Calculated properties

## ZrSnS₄, (110) slab, about 8 Å thick ({100} on the underlying cubic axes), with Se for the outermost S
DFT-PBEsol results
electron affinity: 5.33 eV

## hexagonal CdS, (112̄0) surface, 12.6 Å film
HSE06@PBE results
electron affinity: 4.27 eV
measured: CdS (P63mc): electron affinity = 4.8 eV (single crystal, photoemission)